Calculations on CoPtIr2Si4 (Pm) with TPSS yield a DOS near E_F (about ±0.2 eV) of 0.247 states/eV per atom.
Calculations on hexagonal TaVN2 (tantalum vanadium nitride) (P-6m2) (at 12 gigapascals) with SCAN yield a DOS near E_F (about ±0.2 eV) of 0.063 states/eV per atom.
Calculations on CeMg (Pm-3m) (+1.6% uniaxial strain along [001]) with PW91 (remark: doubtful) yield a DOS near E_F (about ±0.2 eV) of 3.466 states/eV per atom.
Calculations on trigonal intermetallic MnCoNi (P3m1) (under biaxial strain of -3% in the (0001) plane) with DFT (PBEsol) yield a DOS near E_F (about ±0.2 eV) of 1.611 states/eV per atom, an average v_F of 2.642 10⁵ m/s, a spin polarisation near the Fermi level of 0.86 %, a maximum atom-resolved spin moment of 0.276 μ_B, a strain energy of 36.34 meV per atom and a direction-averaged in-plane stress σ_ip (positive for tension) of -20.85 GPa.
Calculations on orthorhombic intermetallic PdAu7 (Cmmm) ([100] axis strained uniaxially by -1%) with DFT (PBE) yield a DOS near E_F (about ±0.2 eV) of 0.324 states/eV per atom.
With DFT (LDA), we obtain for NiSi (Pmmn) (+3.6% biaxial strain in the (010) plane, other dimensions held) a DOS near E_F (about ±0.2 eV) of 0.305 states/eV per atom, an average v_F of 5.720 10⁵ m/s, a strain energy of 37.88 meV per atom and a direction-averaged in-plane stress σ_ip (positive for tension) of 13.80 GPa.
Calculations on rock-salt mercury telluride with PBE+D3 yield a DOS near E_F (about ±0.2 eV) of 0.590 states/eV per atom, an average v_F of 8.265 10⁵ m/s and an energy relative to wurtzite of 40.35 meV per atom.
Calculations on tetragonal SnGe3 (tin germanide) (P-4m2) ([110] axis strained uniaxially by -1%) with DFT (LDA) yield a DOS near E_F (about ±0.2 eV) of 0.050 states/eV per atom, a strain energy of 0.590 meV per atom and a tension-positive uniaxial stress of -0.726 GPa.
With DFT (PBEsol), we obtain for Ni3PdGeSi3 (Pm) a DOS near E_F (about ±0.2 eV) of 0.278 states/eV per atom.
With DFT (PBEsol), we obtain for NaLaRu2O6 (Fm-3m) a DOS near E_F (about ±0.2 eV) of 0.619 states/eV per atom, a spin polarisation near the Fermi level of 10.88 % and a maximum atom-resolved spin moment of 0.753 μ_B.
Calculations on rhombohedral intermetallic RuNi (R-3m) ((0001)-plane biaxial strain: +3%, cell clamped out of plane) with optB88-vdW yield a DOS near E_F (about ±0.2 eV) of 1.562 states/eV per atom, an average v_F of 3.346 10⁵ m/s, a strain energy of 40.52 meV per atom and a direction-averaged in-plane stress σ_ip (positive for tension) of 16.01 GPa.
Calculations on tetragonal Nb2HfCN2 (I4/mmm) with SCAN yield a DOS near E_F (about ±0.2 eV) of 0.410 states/eV per atom.
Calculations on monoclinic PdNi3Ge2Si2 (Pm) with DFT (PBE) yield a DOS near E_F (about ±0.2 eV) of 0.321 states/eV per atom.
Calculations on a two-dimensional crystal of Fe2AsCl with DFT (PBE) yield a DOS near E_F (about ±0.2 eV) of 0.455 states/eV per atom, a spin polarisation near the Fermi level of 32.89 % and a maximum atom-resolved spin moment of 2.254 μ_B.
With DFT (PBEsol), we obtain for IrPtGe2 (Pmn21) a DOS near E_F (about ±0.2 eV) of 0.150 states/eV per atom.
With revPBE, we obtain for orthorhombic intermetallic Ni3AgCu2In2 (Pmm2) a DOS near E_F (about ±0.2 eV) of 0.633 states/eV per atom.
With DFT (PBE), we obtain for orthorhombic intermetallic W3Ru2Al3 (Pmm2) a DOS near E_F (about ±0.2 eV) of 0.466 states/eV per atom.
With r2SCAN+rVV10, we obtain for SnTe (Fm-3m) (on the lattice of GeTe) (remark: doubtful) a DOS near E_F (about ±0.2 eV) of 0.105 states/eV per atom.
Calculations on trigonal intermetallic PdAgAuIn (P3m1) (at the lattice parameters of PdAgCuIn) with DFT (PBE) yield a DOS near E_F (about ±0.2 eV) of 0.329 states/eV per atom and an average v_F of 8.823 10⁵ m/s.
With LDA (VWN), we obtain for hexagonal HfMoN2 (hafnium molybdenum nitride) (P-6m2) a DOS near E_F (about ±0.2 eV) of 0.441 states/eV per atom and an average v_F of 4.769 10⁵ m/s.
With MS2, we obtain for orthorhombic Ba3Al2Si2 (barium aluminum silicide) (Immm) (under biaxial strain of -1.5% in the (100) plane) a DOS near E_F (about ±0.2 eV) of 0.415 states/eV per atom.
With LDA (VWN), we obtain for hexagonal intermetallic CoNi4Pd5 (P-6m2) a DOS near E_F (about ±0.2 eV) of 1.710 states/eV per atom, a spin polarisation near the Fermi level of -78.46 % and a maximum atom-resolved spin moment of 1.925 μ_B.
Calculations on monoclinic intermetallic RhAgCu4 (Cm) (at the lattice parameters of NiAgCu4) with DFT (LDA) yield a DOS near E_F (about ±0.2 eV) of 0.478 states/eV per atom.
Measurements on unstrained MnSn2 (I4/mcm) find an ordered moment of 2.33 μB (for Mn, neutron diffraction). Calculations on tetragonal manganese distannide (MnSn2) (I4/mcm) ([100] axis strained uniaxially by +1%) with DFT (r2SCAN) yield a DOS near E_F (about ±0.2 eV) of 0.585 states/eV per atom, a spin polarisation near the Fermi level of -17.47 % and a maximum atom-resolved spin moment of 3.119 μ_B.